How well do first-principles methods describe RbLiCrO4 (P63)?

Volume: calculated: PBEsol 16.29 Å³/atom; AM05 17.01 Å³/atom; r2SCAN+rVV10 15.96 Å³/atom; r2SCAN 16.36 Å³/atom; TPSS 17.1 Å³/atom; PET-OMat-S (machine-learned potential) 17.24 Å³/atom; HSE06 16.72 Å³/atom; B1WC 16.25 Å³/atom; PBE 17.29 Å³/atom | expt.: 16.92 Å³/atom (diffraction); 16.89 Å³/atom (diffraction)
Lattice constant a: calculated: r2SCAN 5.363 Å; HSE06 5.418 Å | expt.: 5.463 Å (diffraction); 5.471 Å (diffraction)
Lattice constant c: calculated: HSE06 9.205 Å; r2SCAN 9.196 Å | expt.: 9.147 Å (diffraction); 9.14 Å (diffraction)